{"formula": "(10-11) rhombohedral Ca2Rh3Zn surface", "sg": "R-3m", "xc": "r2SCAN", "adsorption energy of whole N2 in r2SCAN [eV]": -1.50}
{"formula": "PbOsO3", "sg": "Fd-3m", "xc": "r²SCAN+rVV10", "density [g/cm³]": 10.81, "energy above competing phases [meV/atom]": 73, "cohesive energy [eV/atom]": 5.21, "states at Fermi level [per eV per atom]": 0.46}
{"formula": "Ca3NiPd", "sg": "P21/m", "case": "(100) surface", "xc": "BEEF-vdW, on RPBE's structures", "adsorption energy of H by BEEF-vdW [eV]": -0.60, "adsorption energy of CO by BEEF-vdW [eV]": -1.59, "adsorption energy of H less that of CO by BEEF-vdW [eV]": 0.99}
{"formula": "orthorhombic Pd4GeSb", "sg": "Pnma", "xc": "r2SCAN", "net magnetic moment [μB per atom]": 0.00}
{"formula": "triclinic NiNb2O6", "sg": "P-1", "xc": "r²SCAN+U", "volume [Å³ per atom]": 12.4, "measured": "NiNb2O6 (Pbcn): volume 11.16 Å³/atom (diffraction)"}
{"formula": "(0 1 1) orthorhombic Cd2SiO4 surface", "sg": "Pnma", "xc": "r2SCAN", "surface energy [J/m²]": 0.71}
{"formula": "Sc6PdTe2", "sg": "P-62m", "xc": "r2SCAN", "largest atomic moment [μB]": 0.04, "magnetisation [T]": 0.02, "size of the spin polarisation at Fermi level [%]": 14}
{"formula": "triclinic BaGa2SiSe6", "sg": "P1", "xc": "r2SCAN", "bulk modulus [GPa]": 30}
{"formula": "cubic HfW2O8", "sg": "P213", "xc": "r2SCAN", "volume [Å³ per atom]": 17.5}
{"formula": "CuGa3As2Te2", "sg": "P-4m2", "xc": "r²SCAN+rVV10", "elongation of the equilibrium shape": 1, "flatness of the equilibrium shape": 1.36, "share of the equilibrium shape on its main form of face [%]": 56, "mean surface energy of the equilibrium shape [J/m²]": 0.67, "formation energy of a 5 nm particle [eV per atom]": -0.231, "sphericity of the equilibrium shape": 0.928}
{"formula": "Tl2Zr(BO3)2", "sg": "R-3m", "xc": "HSE06", "calculated band gap [eV]": 4.78}
{"formula": "orthorhombic Cu2MgGeSe4", "sg": "Pmn21", "xc": "r2SCAN", "density [g/cm³]": 4.96, "energy above competing phases [meV/atom]": 20, "cohesive energy [eV/atom]": 3.52}
{"formula": "tetragonal LaCuSb2", "sg": "P4/nmm", "xc": "r²SCAN+rVV10", "shear modulus [GPa]": 30, "Young's modulus [GPa]": 78}
{"formula": "HgIn2Te2", "sg": "P21/m", "xc": "HSE06", "calculated band gap [eV]": 0.00}
{"formula": "(1 1 0) tetragonal NbTe4 surface", "sg": "P4/mcc", "xc": "r²SCAN+rVV10", "work function [eV]": 4.00}
{"formula": "tetragonal La2MgAl7", "sg": "P-4m2", "xc": "r2SCAN", "energy of the cheapest swap of two unlike atoms [eV]": 0.09}
{"formula": "Ca2Zn6Ge3", "sg": "P-62m", "case": "(10-10) surface", "xc": "r2SCAN", "surface energy [J/m²]": 0.85}
{"formula": "triclinic Mn4GaAl", "sg": "P-1", "xc": "r2SCAN", "bulk modulus [GPa]": 84}
{"formula": "monoclinic Sr7W4O19", "sg": "C2/m", "xc": "HSE06", "calculated least direct gap [eV]": 4.24, "calculated band gap with spin-orbit coupling [eV]": 4.19}
{"formula": "tetragonal CeNBr", "sg": "P4/nmm", "case": "interstitial sulfur atom", "xc": "the study of a defect (r²SCAN, against HSE06's band edges)", "defect's formation energy in mid-gap, under the growth that favours it [eV]": 4.17, "interstitial's formation energy in mid-gap, from its element [eV]": 1.86}
{"formula": "SrPd2Tl2", "sg": "Pnma", "case": "(011) surface", "xc": "r2SCAN", "surface energy [J/m²]": 0.69}
{"formula": "(1 1 1) B2 MgAu surface", "sg": "Pm-3m", "xc": "r2SCAN", "surface energy [J/m²]": 1.06}
{"formula": "MgZn3O4", "sg": "Pmn21", "xc": "HSE06", "formation energy [eV per atom]": -1.84}
{"formula": "cubic LiCu7Sb8F48", "sg": "Fm-3m", "xc": "r2SCAN", "shear modulus [GPa]": 16, "Young's modulus [GPa]": 44}